Q: What does MS2 give for GeHf2O8Si (space group I-4)?
A: The theoretical E_gap is 4.9 eV.

Task: estimate the DFT (PBEsol) result for 4H-silicon carbide (space group P63mc) (starting from P63mc structure 1).
Answer: V/N 10 Å³ per atom
In the lab, SiC (24-layer polytype, R3m) shows a volume of 10.37 Å³/atom (diffraction).

Q: What does CHGNet 0.3.0+D3(BJ) (machine-learned potential) give for AlN (space group Fm-3m) (-1.5% uniaxial strain along [001])?
A: The strain energy is 2.142 meV per atom and the σ_uniaxial (tensile > 0) is -5.554 GPa.

Q: What does optB88-vdW give for L12 Pt3Ti (under uniaxial strain of -0.5% in the [001] direction)?
A: The mean Fermi speed is 2.199 10⁵ m/s, the strain energy is 0.239 meV per atom and the σ_uniaxial (tensile > 0) is -1.034 GPa.

Task: estimate the AM05 result for InLu2NSc (space group P4/mmm).
Answer: C33 214.0 GPa, C44 84.48 GPa, Poisson's ratio (Hill) 0.191, polycrystalline longitudinal sound velocity 4.870 km/s, polycrystalline transverse sound velocity 3.010 km/s and elastic-constant Debye temperature TD 370.3 K

Q: What does DFT (LDA) give for O5Sc2Sr2 (space group P4/mmm) (under uniaxial strain of -2% in the [100] direction)?
A: The theoretical E_gap is 2.0 eV.

Task: estimate the DFT (r2SCAN) result for AlCuSSe (space group I212121) (+1% (010) biaxial strain).
Answer: strain energy 1.139 meV per atom and average in-plane stress (tensile positive) 0.956 GPa

Task: estimate the MACE-MPA-0 (machine-learned potential) result for FeNa2O4Tl (space group P2/m).
Answer: V/N 13 Å³ per atom

Task: estimate the hybrid DFT (HSE06) result for Ba5SSe4 (space group Immm).
Answer: theoretical E_gap 2.9 eV

Q: What does hybrid DFT (HSE06) give for zinc sulfide (ZnS) (space group P42/mnm)?
A: The theoretical E_gap is 3.6 eV.
Experiment gives ZnS (phase not stated) a band gap of 3.68 eV (300 K, direct).

Q: What does BEEF-vdW give for Cr2Ga2Se5 (space group P-3m1)?
A: The V/N is 24 Å³ per atom.

Task: estimate the SevenNet-l3i5 (machine-learned potential) result for AsIn2Sb (space group P-6m2).
Answer: formation energy from the elements 0.0 eV/atom

Q: What does DFT (LDA) give for Ag4CoCu3 (space group P3m1) (+1.5% (10-10) biaxial strain)?
A: The magnetic moment per atom is 0.2 μB/atom.

Task: estimate the r2SCAN+SOC result for AlCo2Cu (space group P4/mmm).
Answer: density of electronic states g(E) within roughly 0.2 eV on either side of the Fermi level 0.666 states/eV per atom, largest atomic spin magnetic moment 1.169 μ_B and magnitude of the largest atomic orbital magnetic moment 0.053 μ_B

Q: What does DFT (r2SCAN) give for Fr2PtH4 (space group I4/mmm) (remark: doubtful)?
A: The hole effective mass (harmonic mean over directions) is 5.271 m₀.

Task: estimate the PBEsol+D3 result for Cd3Mg3S4Se2 (space group C2/m) (remark: doubtful).
Answer: electron effective mass 0.25 m₀